Simulation summary

We ran LDA on In2Ga6Te2SbSe5 (Cm) (far pair) and found that its calculated gap between filled and empty levels is 0.000 eV.

We ran r²SCAN+SOC on a neutral Nb vacancy (VNb) (next to 2 Ge and 8 Si) in WNbGeSi3 (Pm, No. 6) (supercell size: 24 atoms) and found that its density of states within about 0.4 eV of the Fermi level is 0.311 states/eV per atom.

When the (001) surface of TaVO5 (P21/m) (12.4 Å film) is calculated with r2SCAN, the ionization potential is 6.12 eV.

We ran HSE06@PBE on a neutral Se vacancy (VSe) (site 4 of 4) in WSSe (Pm, No. 6) (supercell size: 24 atoms) and found that its calculated widest gap near the Fermi level is 0.907 eV and its calculated gap between filled and empty levels is 0.907 eV. Experiment gives WSSe (P3m1) an optical gap of 1.89 eV (film, 1 layer, 4 K, reflectance contrast and photoluminescence).

When MoWReO9 (P2/m, No. 10) is calculated with PBEsol, the density of states within about 0.4 eV of the Fermi level is 0.130 states/eV per atom.

We ran PW91 on a (010)-oriented SnCu2S3 surface (Cc, No. 9) (d_slab = 5.8 Å) and found that its ionization potential is 4.87 eV. In experiments on SnCu2S3 (Cc), the ionisation energy is 5.18 eV (powder, photoemission yield spectroscopy).

When a sheet of hexagonal GaTe (P63/mmc) (2 layers) is calculated with PBE+D4, the ionization potential is 4.88 eV. Experimentally, GaTe (C2/m) has an ionisation energy of 4.95 eV.

We ran HSE06@PBE on a 2D sheet of Sn4S3Se (Pm, No. 6) (1 ML) and found that its calculated band gap is 1.36 eV. In the lab, SnS0.75Se0.25 (alloy, orthorhombic, Pnma) shows a smallest direct gap of 1.2 eV (film, UV-Vis transmission).